Computed values

According to r2SCANh, MgCr2O4 (space group Fd-3m) has a formation energy of -2.71 eV/atom. When MgCr2O4 (Fd-3m) is measured, the formation enthalpy is -1784.1 kJ/mol (298 K). At the LDA level, InPS4 (space group I-4, no. 82) shows a formation energy of -0.39 eV/atom. At the OFR2 level, monoclinic digallium trisulfide shows a formation energy of -0.73 eV/atom. Measurements on Ga2S3 (Cc) find a formation enthalpy of -516 kJ/mol, or -1.07 eV/atom (298 K, thermochemical tables). According to vdW-DF3-opt2, rhombohedral silver tantalate (space group R3c, no. 161) has a formation energy of -2.16 eV/atom. According to r2SCAN+D3, CsCu2I3 (cesium copper iodide) (space group Cmcm, no. 63) has a formation energy of -0.70 eV/atom. At the optB86b-vdW level, AlB2-type manganese diboride shows a formation energy of -0.32 eV/atom. Experimentally, it has a formation enthalpy of -94.2 kJ/mol (298 K). According to BEEF-vdW, β-lithium aluminide has a formation energy of -0.17 eV/atom. When it is measured, the formation enthalpy is -13 kcal/mol (298 K). According to MS2, zinc-blende CdS (space group F-43m) has a formation energy of -0.64 eV/atom. In the lab, it shows a formation enthalpy of -147.6 kJ/mol (powder, 298 K, oxide melt drop solution calorimetry). At the vdW-DF2 level, the Ru-Sn compound Ru3Sn7 (space group Im-3m, no. 229) shows a formation energy of 0.03 eV/atom. According to rVV10, cubic SrF2 (space group Fm-3m) has a formation energy of -4.12 eV/atom. Measurements on it find a formation enthalpy of -1215 kJ/mol (298 K). At the r2SCANh level, CsSmCdSe3 (space group Cmcm) shows a formation energy of -1.67 eV/atom. At the r2SCANh level, alpha-K2Hg3Sn2S8 shows a formation energy of -0.67 eV/atom. At the vdW-DF-cx level, B2 CoAl (space group Pm-3m) shows a formation energy of -0.60 eV/atom. Experiment gives it a formation enthalpy of -26.4 kcal/mol (298 K). At the RPA level, D8m pentavanadium trisilicide (structure from r2SCAN relaxation) shows a formation energy of -0.56 eV/atom. In experiments on it, the formation enthalpy is -0.52 eV/atom (298 K). According to LAK, LuNiSi3 (lutetium nickel silicide) (space group Cmmm, no. 65) has a formation energy of -0.52 eV/atom. At the r2SCAN+rVV10, corrected for spin-orbit coupling level, the Ce-Pt compound CePt (space group Cmcm, no. 63) shows a formation energy of -1.11 eV/atom. In the lab, it shows a formation enthalpy of -207.6 kJ/mol (298 K, high temperature calorimetry). According to PET-OMATPES (a learned potential that was trained on r2SCAN), at its own relaxed structure and not DFT's, LiBH4 (space group Pnma) has a formation energy of -0.38 eV/atom. Experiment gives it a formation enthalpy of -190.8 kJ/mol (298 K). At the r2SCAN+D4 level, pyrite-type osmium ditelluride shows a formation energy of -0.16 eV/atom. According to optB88-vdW, rock-salt strontium monotelluride (space group Fm-3m, no. 225) has a formation energy of -1.86 eV/atom. According to r2SCANh, pyrite-type silicon diphosphide (space group Pa-3, no. 205) has a formation energy of -0.14 eV/atom. According to optB88-vdW, the Ho-Ir compound HoIr (space group Pm-3m, no. 221) has a formation energy of -0.97 eV/atom. Experiment gives HoIr (Pm-3m) a formation enthalpy of -161 kJ/mol, or -0.836 eV/atom (298 K, high temperature calorimetry). At the LAK level, CsCl-type caesium bromide shows a formation energy of -2.03 eV/atom. In the lab, it shows a formation enthalpy of -405.8 kJ/mol (298.15 K, evaluated thermochemical data). At the HSEsol level, the Ce-Ni-Al compound CeNi2Al3 (space group P6/mmm, no. 191) shows a formation energy of -0.67 eV/atom. According to r²SCAN, YCd4O(BO3)3 (space group Cm, no. 8) has a formation energy of -2.24 eV/atom. According to RPBE, L12 ScRh3 has a formation energy of -0.59 eV/atom. Experimentally, ScRh3 (Pm-3m) has a formation enthalpy of -207 kJ/mol (give or take 0.015, by direct synthesis calorimetry). At the HSE06+D3 level, cobaltous carbonate (space group R-3c, no. 167) (remark: D3 may have made this false) shows a formation energy of -1.56 eV/atom. Measurements on CoCO3 (R-3c) find a formation enthalpy of -713 kJ/mol (298 K). At the rVV10 level, pyrite-type manganese ditelluride (space group Pa-3, no. 205) shows a formation energy of -0.05 eV/atom. When it is measured, the formation enthalpy is -0.4308 eV/atom (powder, 298 K, EMF with liquid electrolyte). According to RPBE, C15 ZrCr2 (space group Fd-3m, no. 227) has a formation energy of -0.03 eV/atom. According to vdW-DF3-opt2, monoclinic dicopper tin trisulfide has a formation energy of -0.38 eV/atom. When it is measured, the formation enthalpy is -263.8 kJ/mol, or -0.4557 eV/atom (powder, measured enthalpy of 2CuS + SnS reaction). According to optB86b-vdW, rock-salt RbH (space group Fm-3m) has a formation energy of -0.26 eV/atom. As measured, it has a formation enthalpy of -12 kcal/mol, or -0.26 eV/atom (rock-salt, 298 K). At the vdW-DF3-opt2 level, Cu2O(SO4) (space group C2/m) shows a formation energy of -1.01 eV/atom. Experimentally, it has a formation enthalpy of -223.8 kcal/mol (single crystal, 298 K). At the r²SCAN level, K3B6O10Cl (space group R3m) shows a formation energy of -2.55 eV/atom.